Simulation summary

| Formula | Space group | System | expt. | Method | Result |
|---|---|---|---|---|---|
| NiSeO3 | Pnma | - | - | r²SCAN+U | volume 11.0 Å³/atom |
| Ta<sub>2</sub>Co<sub>5</sub>B<sub>2</sub>P | P4/mbm, No. 127 | - | - | r2SCAN | largest atomic moment 1.14 μB; magnetisation 0.65 T; size of the spin polarisation at Fermi level 71 %; lead of parallel spins over the best other order 26 meV per magnetic atom |
| BeCrF<sub>6</sub> | R-3, No. 148 | - | - | r²SCAN+U | calculated band gap 0.86 eV |
| MnOF | P2<sub>1</sub>/m, No. 11 | - | - | r²SCAN+rVV10 | energy of formation -2.43 eV/atom |
| TaIr | P4/mmm, No. 123 | - | - | r2SCAN | density 19.58 g/cm³; cohesive energy 8.19 eV/atom; states at Fermi level 0.68 per eV per atom |
| GdVO<sub>4</sub> | I4<sub>1</sub>/amd, No. 141 | - | - | r²SCAN+rVV10 | largest atomic moment 6.87 μB; magnetisation 0.00 T; lead of parallel spins over the best other order -1 meV per magnetic atom |
| Ag<sub>2</sub>BaGeS<sub>4</sub> | I-42m, No. 121 | - | density = 4.898 g/cm³ (tetragonal, calculated from X-ray cell) | HSE06 | calculated least direct gap 2.23 eV; density 4.80 g/cm³ |
| Sr2NiMoO6 | Fm-3m | - | Sr2NiMoO6 (I4/m): formation enthalpy = -2418 kJ/mol (powder, 298.15 K, drop solution calorimetry) | r²SCAN+U | energy of formation -2.49 eV/atom |
| Rb2MnTiCl6 | C2/m | - | - | HSE06 | calculated band gap 2.70 eV |
| Ca<sub>2</sub>ScSi<sub>2</sub> | P4/mbm, No. 127 | - | - | r2SCAN | largest atomic moment 0.18 μB; magnetisation 0.00 T; size of the spin polarisation at Fermi level 0.0 %; lead of parallel spins over the best other order -1 meV per magnetic atom |
| LuGaF<sub>6</sub> | Fm-3m, No. 225 | - | - | r²SCAN0 | calculated least direct gap 10.28 eV; density 4.67 g/cm³; energy above competing phases 28 meV/atom |
| Li<sub>2</sub>VCl<sub>4</sub> | Cmmm, No. 65 | - | - | PBE | density 2.49 g/cm³; energy above competing phases 18 meV/atom; cohesive energy 3.62 eV/atom |
| Mn<sub>3</sub>O<sub>2</sub>S | C222<sub>1</sub>, No. 20 | - | - | PBE | net moment 0.00 μB/atom |
| Na<sub>3</sub>NbO<sub>4</sub> | P-43m, No. 215 | - | Na3NbO4 (C2/m): volume = 12.16 Å³/atom (20 K, diffraction) | r2SCAN | volume 15.8 Å³/atom |
| AlSeCl<sub>7</sub> | P3, No. 143 | - | - | HSE06 | calculated least direct gap 3.51 eV |
| Ti<sub>2</sub>Al<sub>5</sub>Si | I-4m2, No. 119 | - | - | r2SCAN | energy of formation -0.40 eV/atom |
| ilmenite AgSbO3 | R-3 | - | AgSbO3 (Fd-3m): volume = 13.44 Å³/atom (298 K, diffraction) | r²SCAN+rVV10 | volume 13.6 Å³/atom |
| Pb<sub>2</sub>Th<sub>5</sub>O<sub>12</sub> | C2/m, No. 12 | - | - | r2SCAN | electronic permittivity by r2SCAN 4.74 |
| KAuS<sub>2</sub> | Pbam, No. 55 | no spin | - | r2SCAN | energy of formation -0.69 eV/atom |
| MnO | P6<sub>3</sub>mc, No. 186 | - | MnO (Fm-3m): volume = 10.97 Å³/atom (diffraction) | r²SCAN+U | volume 13.4 Å³/atom |
| Fe<sub>3</sub>Al | P6<sub>3</sub>/mmc, No. 194 | - | - | PBE | volume 12.1 Å³/atom |
| VMo<sub>2</sub>N<sub>3</sub> | P6<sub>3</sub>mc, No. 186 | - | - | r2SCAN | shear modulus 252 GPa; Young's modulus 615 GPa |
| YbPtF<sub>6</sub> | R-3, No. 148 | - | - | r2SCAN | energy of formation -2.66 eV/atom |
| La<sub>2</sub>MgMnO<sub>6</sub> | R-3, No. 148 | - | - | r²SCAN+U | volume 11.7 Å³/atom |